First-principles data

At the GGA-PBEsol level, cubic TaAu₃Te₄ [P-43m, No. 215] shows an elastic stiffness c44 of 15.76 GPa, an isotropic Poisson ratio (VRH) of 0.264, an aggregate compressional wave velocity VP of 2.426 km/s, a transverse acoustic velocity vT in polycrystalline form of 1.375 km/s and a Debye temperature from elastic constants of 146.9 K. According to PET-MAD-S 1.6+D3(BJ) (machine-learned potential), cubic NbAu₃Te₄ [P-43m, No. 215] has an aggregate compressional wave velocity VP of 2.718 km/s, a transverse acoustic velocity vT in polycrystalline form of 1.466 km/s and a Debye temperature from elastic constants of 157.7 K. At the HSE level, ZnO [I4/m] shows a computed smallest direct gap of 2.804 eV. When ZnO (wurtzite, P63mc) is measured, the band gap is 3.35 eV (300 K, direct). According to TM, AgCdAlTe3 [Cm] (remark: doubtful: it includes the strain energy of another functional's geometry) has a formation energy per atom of -0.24 eV per atom. According to rVV10, monoclinic SrGe₂Cl₆ [C2/m, No. 12] has a lowest zone-center optical phonon frequency (negative if imaginary) of -59.37 cm^-1. According to GGA-PBEsol, tetragonal RbCsGeBr₂Cl₂ [I4mm, No. 107] has a B0 of 19 GPa. According to GGA-PBEsol, trigonal InLiTe₂ [P-3m1, No. 164] (+1.5% [11-20] uniaxial strain, lateral dimensions fixed) has a lowest zone-center optical phonon frequency (negative if imaginary) of 84.65 cm^-1. According to rigid-ion Morse (force field), orthorhombic CoSr₂O₃ [Immm, No. 71] (remark: doubtful: it relaxed to a cell whose proportions differ from the given one's by over 8%) has a lowest zone-center optical phonon frequency (negative if imaginary) of 59.05 cm^-1. At the GGA-PBEsol level, Ti2Pt2InSb [I-42d] shows a B0 of 148 GPa. According to GGA-PBEsol, tetragonal RhFeSrP₂ [I-4m2, No. 119] has a mean atomic volume of 17.0 Å^3/atom. At the PET-MAD-S 1.6 (machine-learned potential) level, tetragonal Mo₃Nb [P4₂/mmc, No. 131] shows a mean atomic volume of 16.3 Å^3/atom. According to RPA@r²SCAN, rhombohedral KScSe₂ [R3m, No. 160] has a formation energy per atom of -1.72 eV per atom. According to r²SCAN+D3(BJ), tetragonal GaAlCu₂Te₄ [I-4, No. 82] (remark: doubtful) has a direction-averaged optical dielectric constant of 9.939 and a polarization-averaged long-wavelength refractive index of 3.153. According to DD-RSH-CAM, InBr [Cmcm] (on the lattice of InI) has a computed band gap of 2.75 eV. In the lab, unstrained InBr (Cmcm) shows a band gap of 2.13 eV (single crystal, 2 K, wavelength-modulated absorption). According to r²SCAN-L, orthorhombic TaTi₂Si₃ [Pmmm, No. 47] has a formation energy per atom of -0.29 eV per atom. At the DFT-LDA level, orthorhombic GaCuHf₂ [Amm2, No. 38] (remark: doubtful: it includes the strain energy of another functional's geometry) shows a formation energy per atom of -0.32 eV per atom. According to HSE, hexagonal CoWP [P-62m, No. 189] has a computed band gap of 0.00 eV. According to WC, base-centered orthorhombic (BCO) TiNi ((001) biaxial strain, ε = -1%) has a computed band gap of 0.00 eV. In experiments on unstrained TiNi (phase not stated), the band gap is 0 eV (metallic, no gap). According to PBEsol+DMFT, hexagonal Ti₂Se [P6₃/mmc, No. 194] has a largest long-lived d-shell local moment in the paramagnetic state of 0.129 Bohr magnetons, a max. instantaneous d moment of 1.631 Bohr magnetons and an effective mass enhancement of 1.213. At the HSE level, tetragonal Pt₄Ti [I4/m, No. 87] shows a computed band gap of 0.00 eV. At the HSEsol level, tetragonal GaPt₅P [P4/mmm, No. 123] (under uniaxial strain of -4.5% in the [110] direction) shows a lowest zone-center optical phonon frequency (negative if imaginary) of 63.55 cm^-1. According to r²SCAN, tetragonal SnTaBa₂O₆ [P4/mmm, No. 123] (under uniaxial strain of +1.5% in the [110] direction) has a computed band gap of 0.00 eV. According to r²SCAN, tetragonal Sn₂CuAg [P4/mmm, No. 123] has a mean atomic volume of 20.1 Å^3/atom. According to HISS, orthorhombic PtMo₅ [Cmmm, No. 65] has a DOS within ~0.2 eV of EF of 0.648 states/eV per atom. According to GGA-PBEsol, hexagonal SnFe₃ (under uniaxial strain of -0.5% in the [1-100] direction) has a magnetic moment of 1.64 Bohr magnetons per atom. In the lab, SnFe3 (P63/mmc) shows a net moment of 1.7 μB/atom (at 2 K, by SQUID magnetometry, on a single crystal). At the r²SCAN+D4 level, MgK2ZnH4F2 [I4/mmm] shows an εs of 10.3. At the GGA-PBEsol level, monoclinic CdCu₂SiS₂Te₂ [C2, No. 5] (under uniaxial strain of -1% in the [001] direction) shows a computed band gap of 0.62 eV. At the DD-RSH-CAM level, orthorhombic SiS2 [Ibam] (+3% uniaxial strain along [100], other dimensions held) shows a computed band gap of 5.28 eV. According to MVS, trigonal YLiSeTe [P3m1, No. 156] has a computed band gap of 2.44 eV. At the HSE level, hexagonal BeKP [P-6m2, No. 187] (remark: doubtful: it includes the strain energy of another functional's geometry) shows a formation energy per atom of -0.49 eV per atom. According to SOGGA, monoclinic Pt₃Ti₂ [C2/m, No. 12] has a formation energy per atom of -0.91 eV per atom. According to r²SCAN, rhombohedral GaNi₂Ca [R-3m, No. 166] has an e-ph resistivity at 300 K (I ∥ ab) of 9.531 micro-ohm cm, a 300 K lattice-scattering resistivity along c of 57.29 micro-ohm cm, an electron-phonon coupling parameter of 0.366 and a mean free path le of conduction electrons at 300 K of 7.874 nm.